Computed values

Task: estimate the HSE06, of the electrons alone, at long wavelengths result for KClO4 (F-43m).
Answer: double refraction 0.000 and refractive index 1.395
In the lab, KClO4 (Pnma) shows a refractive index of 1.4724 (at 589 nm, tabulated value at the sodium D line).

Task: estimate the r2SCAN meta-GGA result for Ba5Cr5O14 (P-3m1, no. 164).
Answer: volume 14.2 Å³/atom

Q: What does Boltzmann equation in r2SCAN+U give for Ba2AlV2F11 (P32, no. 145)?
A: The relative contribution of phonon coherences to the lattice thermal conductivity at 300 K (BTE, r2SCAN+U) is 64.23 % and the mean relative phonon linewidth at 300 K (r2SCAN+U) is 5.2 %.

Task: estimate the Ziman's formula (on r2SCAN's electron-phonon coupling, with PBEsol's spin-orbit correction) result for ScHfTi6N8 (Fm-3m, no. 225) (spin-orbit: if heavy).
Answer: relative temperature coefficient of the electron-phonon resistivity, d(ln ρ)/dT, at 300 K 0.421 % per K

Task: estimate the r2SCAN+rVV10 result for NdP3O9 (C2221) (remark: 4f moments left out).
Answer: net magnetic moment μ 0.00 Bohr magnetons per atom

Task: estimate the r2SCAN meta-GGA result for La3P2Te (C2/m, no. 12).
Answer: volume 29.9 Å³/atom

Task: estimate the r2SCAN meta-GGA result for the (111) facet of LaAg10Al2 (Fmmm, no. 69).
Answer: E_surf 0.99 J/m^2

Q: What does AMSET without the carriers' screening of phonons (r2SCAN's bands fitted to HSE06's, with spin-orbit coupling) give for CuCdAlS3 (Cm, no. 8)?
A: The polar optical phonon (POP) fraction of intrinsic electron scattering at 900 K is 95 %, the AMSET n-type PF_best/PF_worst at 900 K and the optimal doping for the best axis is 1.3, the n-type PF_max at 900 K (AMSET, best axis) is 5.8 μW/(cm K²), the σ (AMSET, ne = 10¹⁹ cm⁻³, T = 900 K) is 60 S/cm and the AMSET carrier mobility at an n-type doping level of 10¹⁹ cm⁻³ and T = 900 K is 37 cm²/Vs.

Task: estimate the r2SCAN meta-GGA result for the (021) surface of CaMg4Ir (Cmcm).
Answer: E_surf 0.82 J/m^2

Task: estimate the r2SCAN meta-GGA result for Sm9Ga4 (I4/m).
Answer: modulus of elasticity in shear 26 GPa and modulus of elasticity 66 GPa

Task: estimate the r2SCAN meta-GGA result for the (131) facet of LiSr2Fe2N3 (C2/c, no. 15).
Answer: E_surf 1.18 J/m^2

Q: What does HSE06 hybrid DFT give for KNd2NbO6 (C2/m, no. 12)?
A: The largest eigenvalue of the κl tensor at 300 K (HSE06 + BTE) is 4.33 W/(m K).

Task: estimate the Boltzmann equation in r2SCAN result for La2ZnO4 (Pnma, no. 62).
Answer: fractional contribution of intermode tunnelling to κph at T = 300 K from the phonon Boltzmann equation in r2SCAN 10.12 %, κL anisotropy (max/min) at 300 K from the r²SCAN phonon BTE 1.66, lowest directional κL at 300 K (r2SCAN, phonon BTE) 2.72 W/(m K), average phonon broadening relative to mode frequency at 300 K from the BTE with the r2SCAN functional 3.38 % and mean phonon thermal conductivity at 300 K calculated with the r2SCAN functional 3.69 W/(m K)

Q: What does HSE06+D3 give for Ruddlesden-Popper Ba2SnO4 (I4/mmm)?
A: The computed direct gap Eg^dir is 5.09 eV, the density is 6.85 g/cm³ and the formation energy with respect to competing phases is -28 meV/atom.
Measurements on Ba2SnO4 (I4/mmm) find a density of 6.4 g/cm³ (nanostructure, experimental, nanocrystalline powder, hydrostatic in toluene).

Q: What does r2SCAN+rVV10 give for the (31-1) facet of C8N2F4 (C2, no. 5)?
A: The E_surf is 0.13 J/m^2.

Q: What does r2SCAN meta-GGA give for La3ZnO (Imma, no. 74)?
A: The minimum over directions of the phonon-limited resistivity ρ at 300 K (r2SCAN, with SOC correction if any) is 91.68 micro-ohm cm.